At the DFT (PBEsol) level, PtCuGa [F-43m] (on the lattice of PtCuAl) shows a calculated electronic band gap of 0.00 eV. At the HSE06@PBE level, RbH2PO4 [I-42d] shows a calculated electronic band gap of 7.08 eV. At the DFT-LDA level, HFeS2 [Cmcm] (under an applied pressure of 6 GPa) (remark: doubtful) shows a calculated electronic band gap of 0.00 eV. According to HSE06 hybrid DFT, anatase-type ZrO2 [I41/amd] has a calculated electronic band gap of 5.60 eV. In the lab, ZrO2 (phase not stated) shows a band gap of 5.8 eV (gate oxide). At the AM05 level, WPt6Al6 [Cm] (under biaxial strain of -3% in the (001) plane) shows a calculated electronic band gap of 0.00 eV. According to PBE0@PBE, ordered InSe0.5S0.5 [P-6m2] (under biaxial strain of +1.5% in the (0001) plane) has a calculated electronic band gap of 1.56 eV. According to HSE06@PBE, ordered Mg0.5Zn0.5Te [Cm] has a calculated electronic band gap of 2.41 eV. At the HSE06 hybrid DFT level, wurtzite CuCl [P63mc] (+2% uniaxial strain along [1-100]) shows a calculated electronic band gap of 2.37 eV. In the lab, unstrained CuCl (F-43m) shows a band gap of 3.4 eV.